Benchmark for C6H17Cl2N3O5Pt (P-1)

Volume: calculated: r2SCAN+rVV10 9.46 Å³/atom | measured: 9.90 Å³/atom (100 K, diffraction)